CrOF (P21/c)
functional: r2SCAN+U
Neel temperature: 41 K
mean-field estimate of the ordering temperature: 101 K
TCW: -75 K
bandwidth of spin-wave excitations: 20 meV
maximum spin-wave velocity: 5.4 km s⁻¹
lowest magnon velocity: 0.41 km s⁻¹

CsOsF8 (No. 129)
functional: DFT (r2SCAN)
Neel temperature: 1.9 K
mean-field estimate of the ordering temperature: 6.8 K
TCW: -6.3 K
bandwidth of spin-wave excitations: 3.7 meV
maximum spin-wave velocity: 2.6 km s⁻¹
lowest magnon velocity: 0.41 km s⁻¹

Co(SO4)F (No. 2)
functional: r2SCAN+U
Neel temperature: 125 K
mean-field estimate of the ordering temperature: 237 K
TCW: -241 K
bandwidth of spin-wave excitations: 31 meV
maximum spin-wave velocity: 15 km s⁻¹
lowest magnon velocity: 6.5 km s⁻¹

MgCrV(PO4)2F2 (No. 2)
functional: r2SCAN+U
Neel temperature: 13 K
mean-field estimate of the ordering temperature: 20 K
TCW: 12 K
bandwidth of spin-wave excitations: 8.1 meV
maximum spin-wave velocity: 0.75 km s⁻¹
lowest magnon velocity: 0.33 km s⁻¹

Co2FeF6 (No. 136)
functional: r2SCAN+U
Neel temperature: 40 K
mean-field estimate of the ordering temperature: 57 K
TCW: -64 K
bandwidth of spin-wave excitations: 10 meV
maximum spin-wave velocity: 3.0 km s⁻¹
lowest magnon velocity: 1.8 km s⁻¹

CuSeO3 (C2/m)
functional: r2SCAN+U+rVV10
Neel temperature: 16 K
mean-field estimate of the ordering temperature: 42 K
TCW: -39 K
bandwidth of spin-wave excitations: 22 meV
maximum spin-wave velocity: 9.2 km s⁻¹
lowest magnon velocity: 2.6 km s⁻¹
experimental value: CuSeO3 (P21/c): Néel temperature = 8 K (by magnetic susceptibility, on a single crystal)

Ba2NiTeO6 (No. 225)
functional: r2SCAN+U
Neel temperature: 20 K
mean-field estimate of the ordering temperature: 51 K
TCW: -141 K
bandwidth of spin-wave excitations: 25 meV
maximum spin-wave velocity: 16 km s⁻¹
lowest magnon velocity: 3.3 km s⁻¹
experimental value: Ba2NiTeO6 (R-3m): Néel temperature = 8.6 K (roughly, by magnetometry, on a polycrystal), Curie-Weiss temperature = -128 K (along c, from the magnetic susceptibility, on a single crystal), highest magnon energy = 10 meV (roughly, at 2 K, by inelastic neutron scattering, on a polycrystal)

BaTcO4 (No. 88)
functional: DFT (r2SCAN)
Neel temperature: 3.8 K
mean-field estimate of the ordering temperature: 6.1 K
TCW: -5.0 K
bandwidth of spin-wave excitations: 6.7 meV
maximum spin-wave velocity: 2.0 km s⁻¹
lowest magnon velocity: 0.81 km s⁻¹